Computed values

Q: What does QSGW give for N1 Nb1 O2 Sr1 (space group P4mm, no. 99) (+3% [100]/[001] shear strain)?
A: The calculated E$_g$ is 3.8 eV.
In experiments on unstrained N1 Nb1 O2 Sr1 (phase not stated), the band gap is 1.8 eV.

Q: What does DFT (PBEsol) give for Al3 Au1 Zr2 (space group R$\bar{3}$m, no. 166)?
A: The average volume per atom is 17 Å³ per atom.

Q: What does PET-OMAD-S (machine-learned potential) give for LaPdZnGe2 (space group I-4m2)?
A: The min. optical phonon freq. at Γ (imag. as negative) is -26.19 cm^-1.

Task: estimate the hybrid DFT (HSE06) result for NaVCl3 (space group P63/mmc) (remark: not the ground state).
Answer: maximum local spin moment 2.627 μB

Q: What does DFT (PBEsol) give for NaCdSb (space group P63/mmc)?
A: The Voigt–Reuss–Hill shear modulus is 14.26 GPa, the Young's modulus E in the Hill approximation is 36.13 GPa, the stiffness matrix element C11 is 85.74 GPa, the stiffness matrix element C12 is 37.65 GPa, the stiffness matrix element C13 is 16.40 GPa and the stiffness matrix element C33 is 15.27 GPa.

Task: estimate the hybrid DFT (HSE06) result for Cs2 Ga1 I4 Na1 (space group P2/m, no. 10).
Answer: average volume per atom 46 Å³ per atom

Q: What does r2SCAN-L give for Cs4 F5 Tl1 (space group I4, no. 79)?
A: The formation energy per atom is -2.6 eV atom⁻¹.

Task: estimate the PET-OMat-S (machine-learned potential) result for ordered Cd$_{0.25}$Hg$_{0.75}$S (space group P$\bar{4}$3m, no. 215).
Answer: mixing energy relative to CdS and HgS in the F$\bar{4}$3m structure 2.272 meV atom⁻¹

Q: What does rev-vdW-DF2 give for Li4NCl (space group R-3m) (+1% biaxial strain in the (0001) plane, other dimensions held)?
A: The electron effective mass m* is 0.39 m_0.

Task: estimate the DFT (r2SCAN) result for Mo1 Re8 (space group I4/mmm, no. 139).
Answer: average volume per atom 15 Å³ per atom

Task: estimate the rev-vdW-DF2 result for As2 Ga4 P1 Sb1 (space group Amm2, no. 38).
Answer: average volume per atom 24 Å³ per atom

Q: What does DFT (r2SCAN) give for BaZrO3 (space group R-3c)?
A: The formation energy per atom is -3.7 eV atom⁻¹.
Experiment gives BaZrO3 (Pm-3m) a formation enthalpy of -1780 kJ/mol (298 K, Barin's thermochemical tables).

Task: estimate the AK13 result for S (space group Cmme, no. 67) (at 1 gigapascals).
Answer: calculated E$_g$ 1.6 eV
In experiments on S (Fddd) at ambient pressure, the band gap is 2.6 eV (300 K).

Q: What does Stillinger-Weber (force field) give for ordered Zn$_{0.5}$Hg$_{0.5}$Se (space group P3m1, no. 156)?
A: The B$_0$ is 59 GPa.

Task: estimate the r2SCAN+D4+SOC result for RbNaZnS2 (space group C2/c).
Answer: average volume per atom 25 Å³ per atom

Q: What does PET-OMAD-S (machine-learned potential) give for Cu1 Pd2 Sn4 (space group R$\bar{3}$m, no. 166) (+1.8% [0001]/[1$\bar{1}$00] shear strain)?
A: The total energy per atom referenced to zero strain is 0.748 meV atom⁻¹ and the shear stress component is 0.648 GPa.